Compound  Space group  Method  Remark  Result  measured
CuPtAgAl  #216  WC  -  formation energy -0.3 eV atom⁻¹  -
ordered Zr₂CS₀.₅Se₀.₅  #187  DFT-r2SCAN  -  room-temperature resistivity 17 uOhm cm  -
SrPdCu4  P-6m2  DFT-HSE06  -  DOS within ~0.2 eV of E_F 0.270 states/eV per atom; G_VRH 33.58 GPa; Young's modulus (Voigt–Reuss–Hill average) 88.60 GPa; elastic constant C11 115.1 GPa; elastic constant C12 57.92 GPa; elastic constant C13 60.22 GPa  -
TaWSe₃Te  #156  DFT-HSE06  -  calculated band gap E_g 0.0 eV  -
tin monoxide  #31  DD-r2SCANH  -  calculated band gap E_g 2.4 eV  SnO (P4/nmm): band gap 0.7 eV (indirect, approximate)
Sc₂ZrN₃  #71  HSE12s  -  DOS within ~0.2 eV of E_F 0.163 states/eV per atom  -
tin disulfide  #227  DFT-HSE06  -  calculated minimum direct band gap 2.225 eV  SnS2 (CdI2 type (C6), P-3m1): smallest direct gap 2.88 eV (direct transition, optical absorption)
hafnium oxide  #205  DFT-HSE06  without LO-TO splitting  top zone-centre optical mode 704 cm-1  HfO2 (P21/c): highest zone-centre phonon 773 cm⁻¹ (Raman scattering)